Simulation summary

Measurements on Ba2N (R-3m) find a volume of 35.03 Å³/atom (293 K, diffraction). rVV10 gives dibarium nitride (space group R-3m, rhombohedral) a volume of 34.9 Å³ per atom.

When SnF4 (I4/mmm) at ambient pressure is measured, the volume is 13.01 Å³/atom (diffraction). rVV10 predicts that tin(IV) fluoride (space group C2/c, monoclinic) (P = 2 GPa) has a volume of 11.5 Å³ per atom.